Calculated properties

According to r²SCAN, the barium niobium oxide BaNb4O6 (P4/mmm, No. 123) has a mean linear thermal expansion (100 K) of 3.1 ppm/K, a mean linear thermal expansion (200 K) of 5.4 ppm/K, a mean linear thermal expansion (300 K) of 6.6 ppm/K, a mean linear thermal expansion (400 K) of 7.3 ppm/K, a mean linear thermal expansion (500 K) of 7.6 ppm/K and a mean linear thermal expansion (700 K) of 7.9 ppm/K.
At the r²SCAN level, the palladium chromium titanium oxide PdCrTiO6 (P42nm, No. 102) (calculated at 300 K) shows a lattice thermal conductivity of 5.4 W/(m K), an isotopically pure lattice thermal conductivity of 5.4 W/(m K), a lattice thermal conductivity in 100 nm grains of 4.2 W/(m K), a lattice thermal diffusivity of 1.8 mm²/s, an isochoric heat capacity of 3.00 MJ/(m³ K) and a heat capacity weighted anharmonic linewidth percent of frequency of 2.9.
According to r2SCAN with spin–orbit coupling, electron transport in Cs2Al2O(AsO4)2 (P-1, No. 2) has a highest power factor over relaxation time (300 K) of 2.9 ×10¹⁰ W/(m K² s), a highest power factor over relaxation time (600 K) of 7.9 ×10¹⁰ W/(m K² s) and a highest power factor over relaxation time (900 K) of 14 ×10¹⁰ W/(m K² s).
At the r2SCAN with spin–orbit coupling level, electrons in BaCu2SnSe4 (Ama2) (remark: The undoped crystal's own electrons and holes change the coefficient by 10 μV/K or more up to 10¹⁸ per cm³ at 900 K, and the second set's often at heavier doping and lower temperature too. Those values hang on the gap, and on giving electrons and holes the same relaxation time. r2SCAN usually makes a gap too narrow. HSE06 gives these bands a gap of 1.50 eV) shows a highest power factor over relaxation time (300 K) of 6.9 ×10¹⁰ W/(m K² s), a highest power factor over relaxation time (600 K) of 16 ×10¹⁰ W/(m K² s) and a highest power factor over relaxation time (900 K) of 21 ×10¹⁰ W/(m K² s).
According to r2SCAN+rVV10, the manganese platinum selenide MnPt3Se8 (R-3m, No. 166) (calculated at 600 K) has a lattice thermal conductivity of 11 W/(m K), an isotopically pure lattice thermal conductivity of 11 W/(m K), a lattice thermal conductivity in 100 nm grains of 6.3 W/(m K), a lattice thermal diffusivity of 6.2 mm²/s, an isochoric heat capacity of 1.82 MJ/(m³ K) and a heat capacity weighted anharmonic linewidth percent of frequency of 0.96.
According to r2SCAN+rVV10, Au2SeS (Cm, No. 8) (remark: without LO-TO splitting) has a top optical phonon of 336 cm⁻¹.
According to r2SCAN+U, the silver manganese vanadium oxide AgMnV2O7 (C2, No. 5) (calculated at 300 K) has a frequency below which heat is carried (50%) of 94 cm-1 and a frequency below which heat is carried (90%) of 419 cm-1.
At the r2SCAN+rVV10 level, the barium indium telluride BaIn2Te4 (P4/nbm, No. 125) (calculated at 600 K) shows a lattice thermal conductivity of 0.80 W/(m K), an isotopically pure lattice thermal conductivity of 0.80 W/(m K), a lattice thermal conductivity in 100 nm grains of 0.63 W/(m K), a lattice thermal diffusivity of 0.72 mm²/s, an isochoric heat capacity of 1.10 MJ/(m³ K) and a heat capacity weighted anharmonic linewidth percent of frequency of 4.0.
According to r2SCAN+rVV10, chalcopyrite lithium indium diselenide (I-42d, No. 122) has a highest phonon frequency of 369 cm-1, a highest longitudinal phonon frequency at gamma of 369 cm-1, a mean phonon frequency of 183 cm-1, a Debye temperature of the mean phonon frequency of 350 K, a widest phonon gap of 103 cm-1 and a zero point energy of 34.0 meV/atom. Experiment gives LiInSe2 (Pna21) a Debye temperature of 265 K (calorimetric, adiabatic microcalorimetry from 2 K).
According to r²SCAN, the magnesium palladium fluoride MgPdF6 (R-3, No. 148) (calculated at 300 K) has a cubic forces at classical thermal displacements percent of harmonic of 16, a four phonon percent of heat carrying phonons scattering of 9 and a tunnelling percent of conductivity of 3.
According to r²SCAN, BeCdSi2As4 (I-4, No. 82) (remark: without LO-TO splitting) has a top optical phonon of 472 cm⁻¹.
At the r²SCAN level, SrTi(AsO4)2 (C2/m, No. 12) (remark: has imaginary modes; without LO-TO splitting) shows a top optical phonon of 944 cm⁻¹.